Compound, Space group, Case, Method, Remark, Result, lab value
monoclinic CdInGaSe2Te2, #5, -2.4% uniaxial strain along [001], PBEsol, -, V/N 30.0 Å³ per atom, -
tetragonal Ba2As, #139, -1.5% biaxial strain in the (100) plane, HSE03, -, theoretical band-gap energy 0.00 eV, -
cubic ordered Sn0.125Si0.875C, #216, -, vdW-DF2, -, bulk modulus K 174 GPa, -
TiRu4Zn2Ge, P4/mmm, -, HSE06, -, V/N 13.5 Å³ per atom, -
tetragonal Ni5SbTe2, #139, at 4 GPa, HSE06, -, average DOS within approximately ±0.2 eV of the Fermi level 0.399 states/eV per atom, -
orthorhombic Ga3Al3P4Bi2, #25, -, r2SCAN, doubtful, CBM effective mass 0.13 m_e, -
tetragonal MgZn2S3, #119, +2.25% shear strain between [001] and [110], LDA, -, theoretical lowest direct bandgap 2.166 eV, -
trigonal Mg3P2, #164, -, r2SCAN, -, lowest zone-centre optic mode frequency (negative when imaginary) 149.2 cm⁻¹, -
monoclinic Lu2Si2O7, #12, +3% biaxial strain in the (100) plane, PBEsol, without LO-TO splitting, highest Γ-point phonon frequency 1079 cm⁻¹, -
tetragonal Sr3ZnO4, #121, -, PBEsol, without LO-TO splitting, highest Γ-point phonon frequency 495 cm⁻¹, -
tetragonal FePt, #123, on the lattice of TaPt, r2SCAN-L, -, magnetic moment per atom 1.73 Bohr magnetons per atom, unstrained FePt (P4/mmm): net moment = 1.7 μB/atom
trigonal NiCu3Ag2, #164, +1% uniaxial strain along [0001], EAM (force field), -, lowest zone-centre optic mode frequency (negative when imaginary) 40.66 cm⁻¹, -
rhombohedral ZnAlSbTe, #160, -, LDA, -, V/N 28.3 Å³ per atom, -
tetragonal LaAlPAs, #115, -, r2SCAN, -, mass density 3.894 g cm⁻³; avg. NN distance r_NN 2.572 Å; a-axis lattice constant 4.220 Å; c 13.02 Å; ⟨d⟩ from the La site to its 4 NNs 2.873 Å, -
rhombohedral BaSrCuZn, #160, -, PBEsol, -, formation energy -0.11 eV atom⁻¹, -
tetragonal Ba2IrO4, #139, +1% biaxial strain in the (110) plane, HSE06, without LO-TO splitting, highest Γ-point phonon frequency 579 cm⁻¹, -
Sr2Co3Ge, R-3m, -, HSE06, doubtful: the cell isn't fully relaxed, lowest zone-centre optic mode frequency (negative when imaginary) 43.09 cm⁻¹, -
kesterite Cu2ZnSnSe4, -, -, r2SCAN, without LO-TO splitting, highest Γ-point phonon frequency 225 cm⁻¹, "highest zone-centre phonon = 236 cm⁻¹ (powder, Raman)"
HfZrN, Cmmm, -, r2SCAN-L, -, formation energy -1.33 eV atom⁻¹, -
trigonal FeCo4Mn, #156, -, r2SCAN, -, V/N 11.5 Å³ per atom, -
HfTiIn, P4/nmm, on the lattice of HfZrIn, LDA, -, average DOS within approximately ±0.2 eV of the Fermi level 1.075 states/eV per atom, -
monoclinic InIBr2, #8, -, r2SCAN+D3(BJ), -, highest Γ-point phonon frequency of the simulation cell 192.3 cm⁻¹, -
Sr2GeTe2F2, P-4m2, -, PBEsol, -, formation energy -2.12 eV atom⁻¹, -
hexagonal NaIrTe2, #194, -, MACE-MPA-0+D3(BJ) (machine-learned potential), -, bulk modulus K 45 GPa, -